Calculated properties

mercury thiochromite (HgCr₂S₄) [Fd3̄m, no. 227] by hybrid DFT (HSE06) → maximum spin magnetic moment on a single atom 3.042 Bohr magnetons [observed: ordered moment 2.7 μB (for Cr, give or take 0.1, at 1.5 K, by neutron diffraction, on a powder)]
Zintl phase sodium thallide by DFT (PBE) → min. optical phonon freq. at Γ (imag. as negative) 57.32 cm⁻¹
GeZnO₂ [R3̄m, no. 166] by DFT (r2SCAN) → volume 11.4 Å³ per atom
InGaSeTe [R3m], -3% biaxial strain in the (0001) plane by DFT (LDA) → volume 27.8 Å³ per atom
SiSSe [P3m1] by PET-OMat-S+D3(BJ) (machine-learned potential) → C44 7.05 GPa
Ta3Pt3Ge2Si [P-6] by DFT (PBEsol) → heat of formation -0.53 eV/atom
Na6ZnGe2 [C2/m] by PET-OMAD-S (machine-learned potential) (remark: without LO-TO splitting) → highest optical phonon frequency at Γ 264 cm⁻¹
Ba₃CdP₂O [P4/mmm, no. 123] by PBE0 → calculated direct band gap 2.058 eV
MnTiO3 [R3c], -2.25% biaxial strain in the (0001) plane by DFT (LDA) → calculated direct band gap 0.716 eV
KBiSn₂O₆ [Amm2, no. 38] by DFT (PBE) → electron effective mass 0.31 m0
anti-K2NiF4-type Sr₄Sb₂O by SevenNet-l3i5+D3(BJ) (machine-learned potential) (remark: without LO-TO splitting) → highest optical phonon frequency at Γ 307 cm⁻¹
W₄CoNi [R3̄m, no. 166] by DFT (PBE) → net spin moment 0.17 μB/atom